antifluorite magnesium germanide in Fm-3m, cubic by HSE06 => calculated E_gap 0.52 eV [observed: band gap 0.57 eV (0 K, indirect)]
Cs2GeBr6 in Fm-3m by HSE06 => calculated E_gap 2.17 eV
ordered Ba0.25Sr0.75Se0.75Te0.25 in Pmmm, orthorhombic by HSE06 => calculated E_gap 2.71 eV
Zn2Co3Ge2 in R-3m, rhombohedral, (0001)-oriented surface, 19.3 Å thick by r²SCAN => calculated E_gap 0.00 eV
CdK2SbH in P21/m, monoclinic, (100)-oriented surface, 21.2 Å thick by vdW-DF2 => calculated E_gap 0.62 eV
ordered Sr0.5Ca0.5Ag, thin film exposing the (110) face, thickness ≈ 11 Å, Mg substituted for the outermost Ca by HSE06 => calculated E_gap 0.00 eV
ordered In0.5Ga0.5P in R-3m, rhombohedral by HSE06 => calculated E_gap 0.60 eV [observed: In0.5Ga0.5P (alloy, F-43m): band gap 1.9 eV (295 K)]
W4Nb in C2/m, monoclinic, (110)-oriented surface, 8.5 Å thick by HSE06 => calculated E_gap 0.00 eV
Ag2Au4Ca in I4/mmm, tetragonal, (101)-oriented surface, 12.8 Å thick by LDA => calculated E_gap 0.00 eV
Nb2TaZn3F18 in Immm, orthorhombic by r²SCAN => calculated E_gap 0.00 eV
GaAlPd5Mg in Fmm2, orthorhombic by AM05 => calculated E_gap 0.00 eV
PbSbO2I in Cmcm, (100) surface, 8.6 Å film by r²SCAN => calculated E_gap 1.61 eV [observed: bulk PbSbO2I (alloy, I4/mmm): band gap 2.48 eV (UV/Vis diffuse reflectance)]
trigonal potassium hexahydridosilicate, (11-20)-oriented surface, 10.6 Å thick by HISS => calculated E_gap 2.86 eV
Cu2ZnSiO4 in C2/m, (010) surface, 5.6 Å film by HSE12 => calculated E_gap 3.31 eV
Y2CI2 in R-3m, rhombohedral by HSE06+D3 => calculated E_gap 1.16 eV
PtCoW2 in I4/mmm, tetragonal, (100)-oriented surface, 5.6 Å thick by HSE03+SOC => calculated E_gap 0.00 eV
Ba2Si (dibarium silicide) in Pnma, orthorhombic, (001)-oriented surface, 14.9 Å thick by HSE12s => calculated E_gap 0.24 eV
SnAuAgSrSe4 in C2, monoclinic by HSE06 => calculated E_gap 1.32 eV
Al3Sr2 in Cmcm, orthorhombic by r²SCAN => calculated E_gap 0.00 eV
InGa4As5 in Cm, (010) surface, 6.1 Å film by HSE12s => calculated E_gap 0.91 eV [observed: Ga0.8In0.2As (alloy, F-43m): band gap 1.13 eV (film, 300 K, direct, epitaxial single crystal on (100) GaAs, n = 1e17 to 1e18 cm-3, electroreflectance)]
Zr5NO2 in C2/c by HSE06 => calculated E_gap 0.00 eV
La2Cu2O2SSe in P4mm, tetragonal by B3PW91 => calculated E_gap 3.20 eV
ordered In0.25Ga0.75Se0.75S0.25 in Pm, monoclinic, isolated sheet, 1 ML by HSE06+D3 => calculated E_gap 2.73 eV
Ga2Y3Ge2 in C2/m, monoclinic by r²SCAN+D3(BJ) => calculated E_gap 0.00 eV
Ba4SbBr5 in C2/m, (110) surface, 19.0 Å film by r²SCAN+D3(BJ) => calculated E_gap 1.75 eV
Mg2Eu in P63/mmc, (10-10) surface, 16.2 Å film by HSE06 => calculated E_gap 0.00 eV
Pt2YMg, thin film exposing the (110) face, thickness: approx. 7 Å by PBEsol => calculated E_gap 0.00 eV
W5Al in C2/m by optB88-vdW => calculated E_gap 0.00 eV
CuMgCa in Pbcm, orthorhombic, (100)-oriented surface, 5.7 Å thick by HSEsol => calculated E_gap 0.00 eV
Ga2CuInO4 in P-6m2, hexagonal, (11-20)-oriented surface, 7.5 Å thick by HSE06 => calculated E_gap 0.00 eV
TeSe2 in C2, monoclinic, isolated sheet, number of layers: 3 by SCAN+rVV10 => calculated E_gap 1.19 eV
NaLiCO3 (lithium sodium carbonate) in P63/mmc, hexagonal by evGW0@PBEsol => calculated E_gap 5.98 eV